At the SCAN0 level, manganese carbonate (MnCO3) [P2/c] (parallel (FM) spin order) shows a magnetic moment per atom of 1.0 μB/atom.
At the HSE level, MoTlOCl4 [C2] (+3% uniaxial strain along [001], other dimensions held) shows a magnetic moment per atom of 0.1 μB/atom.
According to r²SCAN, CaTiBr5 [C2/c] has a magnetic moment per atom of 0.1 μB/atom.
At the r²SCAN level, Sr2CoBiO6 (strontium cobalt bismuth oxide) [I4/m] shows a magnetic moment per atom of 0.4 μB/atom.
According to TM, InRuO3 [Pnma] has a magnetic moment per atom of 0.2 μB/atom.
At the vdW-DF-C09 level, Sr3MgFe2O9 (strontium magnesium iron oxide) [P-3m1] (-4.5% biaxial (0001) strain at constant perpendicular cell length) shows a magnetic moment per atom of 0.0 μB/atom.
At the TASK level, Mo2V2STe7 [P3m1] shows a magnetic moment per atom of 0.2 μB/atom.
According to r²SCAN, MnBeSe2 (manganese beryllium selenide) [P-4m2] (parallel (FM) spin order) has a magnetic moment per atom of 1.2 μB/atom.
At the HSE level, MnTe [I4/m] shows a magnetic moment per atom of 2.3 μB/atom.
At the LDA+SOC level, LaIrCoO6 (lanthanum iridium cobalt oxide) [P312] (P = 8 GPa) shows a magnetic moment per atom of 0.1 μB/atom.
According to rev-vdW-DF2, PtNO2F6 [Cmmm] (P = 2 GPa) has a magnetic moment per atom of 0.1 μB/atom.
At the rVV10 level, NbMo3Se5Te3 [P3m1] shows a magnetic moment per atom of 0.1 μB/atom.
According to r²SCAN, Fe2Ni3Cu intermetallic [P4/mmm] (biaxial ε∥ = +0.75%, (110) plane) has a magnetic moment per atom of 1.2 μB/atom.
According to HSE, Hf4CrC2N3 [I4mm] (remark: not the ground state) has a magnetic moment per atom of 0.3 μB/atom.
According to r²SCAN, Pb2RuTaO6 [P4/mmm] (+1% biaxial strain in the (110) plane) has a magnetic moment per atom of 0.1 μB/atom.
According to v2-sregTM, LaTi2BiO6 (lanthanum titanium bismuth oxide) [I4mm] has a magnetic moment per atom of 0.1 μB/atom.
According to r²SCAN, Mn2Ga5 intermetallic [P4/mbm] (biaxial ε∥ = +1.2%, (110) plane) has a magnetic moment per atom of 0.8 μB/atom. In the lab, unstrained Mn2Ga5 (P4/mbm) shows a saturation moment per atom of 0.3871 μB (magnetisation measurement).
At the AM05 level, CrV2ZnN [P4/mmm] (remark: doubtful) shows a magnetic moment per atom of 0.0 μB/atom.
At the PBEsol+SOC level, Ce2CoRuSi2 (cerium cobalt ruthenium silicide) [P-4m2] shows a magnetic moment per atom of 0.2 μB/atom.
According to B1WC, NiNa2Mn2O6 (nickel sodium manganese oxide) [R3] has a magnetic moment per atom of 0.2 μB/atom.
At the BEEF-vdW level, Rh3NiGa2 intermetallic [P-3m1] (-1% uniaxial deformation along [1-100]) shows a magnetic moment per atom of 0.2 μB/atom.
At the BEEF-vdW level, Mn5Sn2Si (manganese tin silicide) [Cmmm] shows a magnetic moment per atom of 0.4 μB/atom.
According to HLE17, ilmenite-type nickel titanate has a magnetic moment per atom of 0.4 μB/atom. In the lab, NiTiO3 (R-3) shows a saturation moment per atom of 0.446 μB (in a saturating field, 1.5 K, pulsed-field magnetisation).
At the optPBE-vdW level, Hf2Mn3Fe intermetallic [R-3m] shows a magnetic moment per atom of 0.5 μB/atom.